DFT results

According to PBE, CaPbSn2O6 (calcium lead tin oxide) in P4/mmm, #123 has a lowest optical phonon at the zone centre (negative if imaginary) of -131.5 cm⁻¹.
At the PBEsol level, La3In4Cl (lanthanum indium chloride) in I4/mcm, #140 (ε_biax = -3% in the (100) plane) shows a density of states within about 0.4 eV of the Fermi level of 0.430 states/eV per atom, an energy relative to the unstrained cell of 22.47 meV/atom and a mean in-plane stress, positive in tension of -4.593 GPa.
According to LDA, the Ir-Co-Al compound IrCoAl2 in P4/mmm, #123 has a density of 10.44 g/cm³, a mean distance to the nearest neighbour of 2.481 Å, a lattice constant a of 2.903 Å, a lattice constant c of 5.760 Å and a mean distance from the Ir site to its 8 nearest neighbours of 2.563 Å.
At the HSEsol level, KSnAs (potassium tin arsenide) in P63/mmc, #194 shows a calculated band gap of 0.00 eV. In experiments on KSnAs (P63mc), the optical gap is 0.65 eV (from a Tauc plot for an indirect gap, at an unstated temperature, by diffuse reflectance).
At the PBEsol level, Na2SrGeS4 in I-42m, #121 (uniaxially strained by +3% along [001]) shows an energy relative to the unstrained cell of 2.892 meV/atom and a uniaxial stress, positive in tension of 1.371 GPa.
At the PBEsol level, Pd4GeSi in P-6m2, #187 shows a density of states within about 0.2 eV of the Fermi level of 0.510 states/eV per atom.
At the r2SCAN level, rutile HfO2 shows a bulk modulus of 227 GPa. As measured, HfO2 (PbCl2 type, Pnma) has a bulk modulus of 340 GPa.
At the MS2 level, AlN in P63/mmc shows a hole mass (harmonic mean over directions) of 1.984 m_e.
At the PBEsol level, Ta3VO10 in Pm shows a shortest distance from O to its first shell of neighbours of 1.762 Å and a longest distance from O to its first shell of neighbours of 2.185 Å.
At the PBEsol level, Mn4GaAlB4 (manganese gallium aluminum boride) in C2/m, #12 (ε_biax = +1.5% in the (010) plane) shows a magnetic moment of 0.20 μB/atom.
At the PBE level, La2TiVO6 (lanthanum titanium vanadium oxide) in P4/mmm, #123 shows a volume of 12.2 Å³/atom.
According to PBEsol, CdSn4S5 in I4/mmm (+0.75% biaxial strain in the (001) plane) has a lattice constant a of 4.066 Å, a lattice constant c of 28.28 Å, a density of 5.309 g/cm³, a mean distance to the nearest neighbour of 2.687 Å, a shortest distance from Cd to its first shell of neighbours of 2.613 Å and a longest distance from Cd to its first shell of neighbours of 2.875 Å.
According to r2SCAN, the Ba-Mg-Bi compound BaMg2Bi2 in P-3m1, #164 has a calculated band gap of 1.05 eV.
According to PBE, KMgSb (potassium magnesium antimonide) in P4/nmm, #129 has a lowest optical phonon at the zone centre (negative if imaginary) of 73.55 cm⁻¹.
At the PBEsol level, SrPb3 in Pm-3m (remark: doubtful) shows a mean Fermi velocity of 5.496 10⁵ m/s.
At the PBEsol level, AlBi2FeO6 in C2/m shows a volume of 11.0 Å³/atom.